Simulation summary

orthorhombic iridium monosilicide
functional: DFT-PBE
lattice constant a: 5.575 angstrom
unit cell dimension b: 3.272 angstrom
c lattice constant: 6.312 angstrom
density: 12.71 g/cc
mean distance to the closest neighbouring atom: 2.423 angstrom
minimum nearest-neighbour distance: 2.423 angstrom
observed: a = 5.546 Å (powder, on the paper's own axes), density = 13.1 g/cm³

C3Ga4 (11-20) (space group R-3m), 8.4 Å thick film
functional: DFT-PBE
CBM depth below vacuum: 4.02 eV

Ag (silver), Co substitutional, substituted fraction x = 1/27
functional: DFT-PBE
lattice constant a: 4.128 angstrom
avg. dopant–NN distance (12 neighbors): 2.880 angstrom
change in average atomic volume: -1.272 %

HfZr (11-20) (space group P-6m2), 8.0 Å thick film
functional: DFT-PBE
remark: doubtful
mean density of states in a window of roughly ±0.2 eV centred on EF: 0.941 states/eV per atom